Within HSE06 hybrid DFT, BEL (C2/c) is found to have a theoretical least direct gap of 5.70 eV.
CdAlSbTe (Pmm2) was studied in HSE06 hybrid DFT, where its theoretical least direct gap equals 1.00 eV and its theoretical band gap with spin-orbit coupling equals 0.84 eV.
Within HSE06 hybrid DFT, Li3MoN3 (Cmc2_1) is found to have a theoretical least direct gap of 3.28 eV, a density of 3.30 g/cm³ and an energy above competing phases of 69 meV/atom.
Within HSE06 hybrid DFT, AgZn2GaS4 (I-42m) is found to have a theoretical least direct gap of 2.72 eV and a theoretical band gap with spin-orbit coupling of 2.71 eV.
half-Heusler LiZnAs (F-43m) was studied in r2SCAN+rVV10, where its theoretical least direct gap equals 1.25 eV. In experiments on it, the band gap is 1.51 eV (300 K, optical absorption edge).
Within HSE06 hybrid DFT, Li2Ga7 (R3m) is found to have a theoretical least direct gap of 0.87 eV.
Within HSE06 hybrid DFT, Sr2ZnGe2O7 (P-421m) is found to have a theoretical least direct gap of 5.07 eV, a density of 4.63 g/cm³ and an energy above competing phases of -20 meV/atom. Experimentally, it has a band gap of 4.31 eV (powder, 295 K, diffuse reflectance).
Bi6NpO12 (R-3) was studied in HSE06 hybrid DFT, where its theoretical least direct gap equals 3.17 eV and its theoretical band gap with spin-orbit coupling equals 2.89 eV.
distrontium stannate (P4_2/ncm) was studied in HSE06 hybrid DFT, where its theoretical least direct gap equals 4.64 eV, its density equals 5.73 g/cm³ and its energy above competing phases equals -13 meV/atom. In experiments on Sr2SnO4 (Cmce), the optical gap is 4.6 eV (roughly, at an unstated temperature, by optical absorption).
Within HSE06 hybrid DFT, PbAl2Br8 (C2/m) is found to have a theoretical least direct gap of 4.72 eV.
Within HSE06 hybrid DFT, CaCdGe2As4 (I-4) is found to have a theoretical least direct gap of 0.42 eV.
Within HSE06 hybrid DFT, olivine-type beryllium aluminium oxide is found to have a theoretical least direct gap of 8.38 eV. When it is measured, the band gap is 9.0 eV (approximate value).
KLa2NbO6 (C2/m) was studied in HSE06 hybrid DFT, where its theoretical least direct gap equals 5.32 eV, its theoretical band gap with spin-orbit coupling equals 5.30 eV, its density equals 5.33 g/cm³ and its energy above competing phases equals -27 meV/atom.
Ba2Ge2Te5 (Pna2_1) was studied in HSE06 hybrid DFT, where its theoretical least direct gap equals 1.50 eV, its density equals 5.56 g/cm³ and its energy above competing phases equals -28 meV/atom. Experimentally, it has a density of 5.76 g/cm³ (orthorhombic, directly measured).
FeSi-type OsSi (P213) was studied in r2SCAN meta-GGA, where its theoretical least direct gap equals 0.67 eV. Experimentally, OsSi (P213) has a band gap of 0.34 eV (cubic FeSi type, 300 K).
Within HSE06 hybrid DFT, LiTlS (P4/nmm) is found to have a theoretical least direct gap of 1.96 eV and a theoretical band gap with spin-orbit coupling of 1.38 eV.